Simulation summary

PBE+D3(BJ) gives rhombohedral ordered AlTe₀.₅Se₀.₅ (R3m) a B_0 of 28 GPa.
PET-MAD-S 1.6+D3(BJ) (machine-learned potential) gives WZ AlAs (lattice fixed to that of GaAs) a B_0 of 73 GPa. Experimentally, unstrained AlAs (zincblende, F-43m) has a bulk modulus of 77.9 GPa.
MACE-MPA-0 (machine-learned potential) gives CeRhZn2In3 (P-4m2) a B_0 of 68 GPa.
EAM (force field) predicts that tetragonal Ni₂Pt₃Fe₅ (P4/mmm) has a B_0 of 180 GPa.
PET-OMat-S (machine-learned potential) predicts that PtCoFe6 (R-3m) has a B_0 of 167 GPa.
MACE-MPA-0+D3(BJ) (machine-learned potential) predicts that rhombohedral ordered Mg₀.₅Zn₀.₅HfO₃ (R3) has a B_0 of 155 GPa.
rev-vdW-DF2 gives BN (P-6m2) a B_0 of 140 GPa. Experiment gives BN (F-43m) a bulk modulus of 377 GPa (synchrotron powder diffraction in a diamond anvil cell to 66 GPa).
MACE-MPA-0 (machine-learned potential) gives tetragonal TlCsI₂ (P4/mmm) a B_0 of 12 GPa.
MACE-MPA-0 (machine-learned potential) predicts that HfMoN2 (P-6) has a B_0 of 202 GPa.
MACE-MPA-0 (machine-learned potential) gives L12 Pd₃Ti (Pm3̄m) a B_0 of 194 GPa.
DFT (LDA) predicts that full-Heusler Ga₂RhLi has a B_0 of 129 GPa.
DFT (PBEsol) predicts that hexagonal HfSiC₂ (P6₃mc) has a B_0 of 174 GPa.
MACE-MPA-0 (machine-learned potential) gives rhombohedral ordered Mg₁.₅Cd₀.₅Sn₀.₅Si₀.₅O₄ (R3m) a B_0 of 150 GPa.
MACE-MPA-0 (machine-learned potential) predicts that orthorhombic ordered Ta₀.₅Nb₀.₅N (Imm2) has a B_0 of 337 GPa.
DFT (PBE) predicts that cubic NbN has a B_0 of 309 GPa. When it is measured, the bulk modulus is 292 GPa (single crystal, from measured single-crystal elastic constants).
r²SCAN+D3(BJ) predicts that trigonal Zn₂CdSe₃ (P3m1) has a B_0 of 62 GPa.